First-principles data

Compound & Space group & Case & Method & Remark & Result & expt. \\
\hline
rubidium tellurate & #121 & - & DFT-HSE06 & - & calculated bandgap energy 4.85 eV & - \\
PtAl$_7$ & #69 & - & DFT-PBEsol & - & volume 15.4 A^3/atom & - \\
rock-salt ZnO & Fm-3m & -0.5% uniaxial strain along [001] & rigid-ion Morse (force field) & without LO-TO splitting & maximum zone-center phonon frequency (no LO-TO splitting) 352 cm-1 & unstrained ZnO (P63mc): highest zone-centre phonon = 551.7 cm⁻¹ (single crystal, 10 K, inelastic neutron scattering) \\
CdHgZn$_2$S$_4$ & #111 & under +1.8% shear between [110] and [001] & DFT-PBEsol & without LO-TO splitting & maximum zone-center phonon frequency (no LO-TO splitting) 303 cm-1 & - \\
CsAg$_2$YCl$_6$ & #148 & - & GW (G0W0 from HSE06) & - & calculated bandgap energy 5.90 eV & - \\
Ta$_3$NbSe$_8$ & #160 & - & HSE06+D3(BJ) & - & density of states within about 0.4 eV of the Fermi energy 0.435 states/eV per atom; max. Γ phonon freq. (computed cell) 286.8 cm-1 & - \\
La$_4$Pd$_2$Zn$_2$BC & #139 & - & MACE-MPA-0 (machine-learned potential) & - & volume 23.0 A^3/atom & - \\
SO3 & P21/c & +4.5% shear strain between [001] and [010] & HSE06+D3(BJ) & - & lowest optical phonon frequency at Γ (imaginary shown as negative) 39.43 cm-1 & - \\
CdTi2C & R3m & - & DFT (LDA) & - & E$_{form}$ -0.65 eV atom⁻¹ & - \\
HfVWSi$_6$ & #42 & - & DFT-r2SCAN & - & E$_{form}$ -0.29 eV atom⁻¹ & - \\
Ta4Zr2C3 & P31m & on the lattice of Ta4Nb2C3 & DFT-HSE06 & - & calculated bandgap energy 0.00 eV & - \\
LiBeAs & #187 & - & PET-MAD-S 1.6 (machine-learned potential) & without LO-TO splitting & maximum zone-center phonon frequency (no LO-TO splitting) 536 cm-1 & - \\
HgCd$_2$S$_2$Se & #44 & - & DFT (LDA) & - & lowest optical phonon frequency at Γ (imaginary shown as negative) 28.57 cm-1 & - \\
Cd$_6$Se$_3$STe$_2$ & #5 & - & DFT-r2SCAN & - & electron effective mass 0.10 m_e & - \\
AuAg$_4$ & #87 & under 2.5 GPa & r²SCAN+SOC & - & density of states within about 0.2 eV of the Fermi energy 0.249 states/eV per atom & - \\
MoSnPb & #46 & - & DFT-HSE06 & - & bulk elastic modulus 122 GPa & - \\